[HSE06+BSE] R-Nb2O5: exciton binding energy (lowest direct state) = 0.992 eV, refractive index at λ = 589 nm from the Bethe–Salpeter equation = 2.244 [observed: Nb2O5 (B, C2/c): refractive index 2.64 (at 632.8 nm)]
[DFT (r2SCAN)] BeFeSi (I4mm): orientationally averaged effective hole mass (harmonic average) = 0.382 m0
[vdW-DF3-opt2] Al1 Ru6 Ti5 (#71): formation energy per atom = -0.78 eV per atom
[DFT (LDA)] Al1 Cl6 Cs2 Tl1 (#225): average volume per atom = 28.3 Å3/atom
[DFT (r2SCAN)] Ga2 Ge2 S5 (#164): density of states N(E) averaged over approximately EF ± 0.2 eV = 0.096 states/eV per atom
[DFT (r2SCAN)] γ-MoC (P-6m2): incompressibility = 363 GPa
[r2SCAN+D3(BJ)-ATM] Ag1 S4 Sc1 Sn1 (#74): formation energy per atom = -1.12 eV per atom
[hybrid DFT (HSE06)] RbLiH2Br2Cl2 (C2), +1.2% uniaxial strain along [010]: a = 10.51 Å, cell length b = 8.391 Å, lattice constant c = 5.890 Å, crystallographic density Dx = 2.487 g/cm³, mean nearest-neighbour distance = 1.932 Å, shortest Li nearest-neighbour distance = 2.485 Å
[DFT (r2SCAN)] Pd1 Pt3 Si4 (#6): density of states N(E) averaged over approximately EF ± 0.4 eV = 0.238 states/eV per atom
[DFT (PBEsol)] In1 Mn3 Pd4 (#139) (remark: not the ground state): a = 4.119 Å, lattice constant c = 14.14 Å, crystallographic density Dx = 9.764 g/cm³, mean nearest-neighbour distance = 2.687 Å
[DFT (LDA)] φ-AgIn2, -1.5% [001] uniaxial strain: density of states N(E) averaged over approximately EF ± 0.2 eV = 0.387 states/eV per atom
[DFT (r2SCAN)] Co2 Fe1 Ni6 (#12): calculated VBM–CBM gap = 0.00 eV
[DFT (PBEsol)] Cr4 S8 Sn1 (#216), up-up-down-down magnetic structure: mean nearest-neighbour distance = 2.366 Å
[SCAN] F6 In1 V1 Zn1 (#149), ferromagnetic: net spin moment = 0.22 μB/atom
[hybrid DFT (HSE06)] Ba1 Ir1 K2 O4 (#119), under biaxial strain of -1% in the (001) plane: out-of-plane strain ε⊥ for the (001) orientation = 0.616 %
[DFT (r2SCAN)] Ga1 In3 P3 Sb1 (#8), +1.5% [010] uniaxial strain (remark: doubtful: the gap is so narrow that the bands may be crossed or inverted): calculated Eg^dir = 0.039 eV
[hybrid DFT (HSE06)] Be1 Hg1 Mg2 Te4 (#156): calculated VBM–CBM gap = 1.63 eV
[PET-OMat-S (machine-learned potential)] N4 Nb1 Ru2 V1 (#156): lowest zone-center optical phonon frequency (negative if imaginary) = -107.8 cm^-1
[TASK] Cr5 Cs1 Se8 (#12): largest local spin magnetic moment μ_spin = 3.497 μB
[WC] MoCl3 (Pm-3m): average volume per atom = 26.5 Å3/atom [observed: MoCl3 (C2/c): volume 22.32 Å³/atom (diffraction)]
[r2SCAN+D3(BJ)] Se1 V2 (#129), +1.6% [001] uniaxial strain: ⟨ε⊥⟩ = -0.116 %
[DD-RSH-CAM] Ba1 Cr1 Nb1 O6 Sr1 (#216), AFM, alternating (111) planes: largest local spin magnetic moment μ_spin = 2.901 μB
[PET-OMat-S (machine-learned potential)] Fe2 Ga5 Sr1 (#71): average volume per atom = 18.2 Å3/atom
[HISS] Al1 Au2 In1 O4 (#166), at the lattice parameters of Au2AlGaO4: calculated Eg^dir = 2.694 eV
[SOGGA] Cd1 Hg1 Se1 Te1 (#42): energy relative to the ordered P-4m2 structure = -0.707 meV atom⁻¹
[DFT (LDA)] Cs1 O2 Rb1 (#15), at the lattice parameters of CsKO2: electron effective mass = 0.83 m0
[OFR2] Al1 Ca1 Cu2 (#166): density of states N(E) averaged over approximately EF ± 0.2 eV = 0.431 states/eV per atom, mean Fermi velocity ⟨vF⟩ = 7.430 10⁵ m/s
[r2SCAN+D3(BJ)] Kr (#194), uniaxial strain ∥ [1-100]: +2%, transverse dimensions constant: calculated Eg^dir = 8.026 eV [observed: unstrained Kr (solid, Fm-3m): band gap 11.7 eV]
[MS-PBEl] Cd5Hg3Se6Te2 (R3m) (remark: doubtful: it includes the strain energy of another functional's geometry): formation energy per atom = -0.40 eV per atom
[DFT (r2SCAN)] Ge2 Ni7 Si2 (#156), at 6 GPa: calculated VBM–CBM gap = 0.00 eV
[DD-r2SCANH] thiourea (CH4N2S) phase VI (Pnma), at 4 GPa: calculated Eg^dir = 5.370 eV
[DFT (PBEsol)] Nb4Au3 (P6/mmm): lowest zone-center optical phonon frequency (negative if imaginary) = 34.28 cm^-1